First-principles data

Task: estimate the GAM result for scandium disilicide (Cmcm, No. 63) (remark: doubtful: it relaxed to a cell whose proportions differ from the given one's by over 8%).
Answer: density of states within about 0.2 eV of the Fermi level 0.336 states/eV per atom

Q: What does rev-vdW-DF2 give for V2Pt2Se5Te3 (P3m1, No. 156) (non-spin-polarized)?
A: The lattice constant a is 3.684 Å, the lattice constant c is 22.99 Å, the density is 7.804 g/cm³ and the mean distance to the nearest neighbour is 2.571 Å.

Q: What does LDA give for AuIn2 (Fm-3m, No. 225) (-1.5% (110) biaxial strain)?
A: The calculated band gap is 0.0 eV.
In experiments on unstrained AuIn2 (Fm-3m), the band gap is 0 eV (a metal, no gap).

Task: estimate the PBEsol result for Ba4CuAuSi6 (Fmm2, No. 42).
Answer: density 5.449 g/cm³, mean distance to the nearest neighbour 2.733 Å, lattice constant a 8.364 Å, lattice constant b 9.860 Å, lattice constant c 14.46 Å and mean distance from the Au site to its 3 nearest neighbours 2.470 Å

Q: What does PBEsol give for MgTlAlTe4 (I-4, No. 82)?
A: The mean electron mass is 0.29 electron masses.

Q: What does r2SCAN+D3(BJ) give for C6H3Cl2NO2 (P21/m)?
A: The shortest distance from O to its first shell of neighbours is 1.225 Å and the longest distance from O to its first shell of neighbours is 1.225 Å.

Q: What does revTPSS give for Cd2Be3S5 (I-4m2, No. 119)?
A: The hole mass (harmonic mean over directions) is 0.488 m_e.

Q: What does MACE-MPA-0 (machine-learned potential) give for ZrW2NbC4 (C2/m)?
A: The lowest optical phonon at the zone centre (negative if imaginary) is 60.21 cm⁻¹.

Task: estimate the PBEsol result for tetragonal dimolybdenum boride (+0.5% (001) biaxial strain).
Answer: density of states within about 0.2 eV of the Fermi level 0.711 states/eV per atom, energy relative to the unstrained cell 0.958 meV/atom and mean in-plane stress, positive in tension 2.550 GPa

Task: estimate the EAM (force field) result for TaPtNi2 (P4/mmm, No. 123).
Answer: bulk modulus 196 GPa

Task: estimate the HISS result for silicon diselenide (P-3m1, No. 164).
Answer: calculated band gap 1.2 eV
Measurements on SiSe2 (phase not stated) find a band gap of 2.4 eV.

Task: estimate the r2SCAN+D3(BJ) result for Hf2Zr2S5Se3 (Pm, No. 6) (+4.5% shear, axes [100] and [010]).
Answer: mean distance to the nearest neighbour 2.563 Å, shortest distance from S to its first shell of neighbours 2.519 Å and longest distance from S to its first shell of neighbours 2.592 Å

Task: estimate the PET-OMAD-S (machine-learned potential) result for La2AsBi (Fd-3m, No. 227).
Answer: shear modulus (Hill average) 16.20 GPa, Young's modulus (Hill average) 43.85 GPa, highest zone-centre vibration of the computed cell 137.9 cm⁻¹, energy relative to the R-3m order 1.088 meV/atom and Poisson's ratio (Hill average) 0.353

Task: estimate the revPBE0 result for MgCd3S2Se2 (Fmm2, No. 42).
Answer: calculated band gap 3.0 eV

Q: What does MACE-MPA-0+D3(BJ) (machine-learned potential) give for Ca4Zn2N2AsP (Pm, No. 6)?
A: The energy of formation is -1.0 eV per atom.

Task: estimate the rVV10 result for C2N2Te4 (P2_1/c, No. 14).
Answer: mean electron mass 0.96 electron masses

Q: What does HSE06+D3 give for C4H8N2O2Se (P-1, No. 2) (+0.5% (010) biaxial strain)?
A: The calculated band gap is 3.4 eV.

Q: What does PBEsol give for SrPbMgH6 (P3m1, No. 156) (+3.6% shear, axes [0001] and [1-100])?
A: The onset of strong absorption (10 per μm) is 2.590 eV, the reflectance at 589 nm is 31.71 %, the refractive index at 589 nm is 3.575, the extinction coefficient at 589 nm is 0.099, the refractive index at 193 nm is 1.450 and the extinction coefficient at 193 nm is 1.780.

Q: What does rev-vdW-DF2 give for β-tin monosulfide (-1.6% strain applied along the [010] axis)?
A: The median energy of the optical transitions is 2.430 eV, the energy relative to the unstrained cell is 1.226 meV/atom and the uniaxial stress, positive in tension is -0.969 GPa.

Task: estimate the HSE06 result for Nb6Fe7 (R-3m, No. 166) (under an applied pressure of 2 GPa).
Answer: calculated band gap 0.0 eV

Q: What does HSE06+D3(BJ) give for TiVSn2S8 (P-3m1, No. 164) (-3.6% (0001) biaxial strain)?
A: The net moment is 0.1 μB per atom.

Task: estimate the DD-r2SCANH result for Na2UF8 (I4/mmm, No. 139).
Answer: calculated band gap 8.3 eV

Task: estimate the PBEsol result for Sc4PdCu2Ga (R-3m) (-1% biaxial strain in the (11-20) plane).
Answer: volume 17 Å³ per atom

Q: What does SevenNet-l3i5 (machine-learned potential) give for KRbNaHoF6 (P4_2/mmc, No. 131)?
A: The shear modulus (Hill average) is 20.04 GPa, the Young's modulus (Hill average) is 50.04 GPa, the highest zone-centre vibration of the computed cell is 514.0 cm⁻¹, the energy relative to the F-43m order is 53.93 meV/atom, the Poisson's ratio (Hill average) is 0.248 and the longitudinal speed of sound in a polycrystal is 3.904 km/s.

Q: What does HSE06 give for Zn7CuO8 (P4/mmm, No. 123) (remark: doubtful)?
A: The calculated band gap is 1.0 eV.

Task: estimate the rev-vdW-DF2 result for In2B4PSb5 (P3m1, No. 156).
Answer: density of states within about 0.4 eV of the Fermi level 0.345 states/eV per atom

Task: estimate the BEEF-vdW result for Ag6TaNbS8 (P-4m2, No. 115).
Answer: volume 29 Å³ per atom

Q: What does PBEsol give for Ta7Cr (I4/mmm, No. 139)?
A: The volume is 17 Å³ per atom.

Q: What does r2SCAN+rVV10 give for C4H5BrClN3 (P-1, No. 2) (under an applied pressure of 0.5 GPa)?
A: The volume is 11 Å³ per atom.
Measurements on C4H5BrClN3 (P-1) at ambient pressure find a volume of 11.97 Å³/atom (158 K, diffraction).

Task: estimate the rSCAN result for ZrIrSi (Pnma, No. 62).
Answer: density of states within about 0.4 eV of the Fermi level 0.504 states/eV per atom

Task: estimate the PBEsol result for ZrRuCoGa (F-43m, No. 216).
Answer: bulk modulus 200 GPa

Q: What does HSE06 give for SrZrSeO6 (P312, No. 149) (in the unit cell of SrZrTeO6)?
A: The calculated smallest direct gap is 3.630 eV.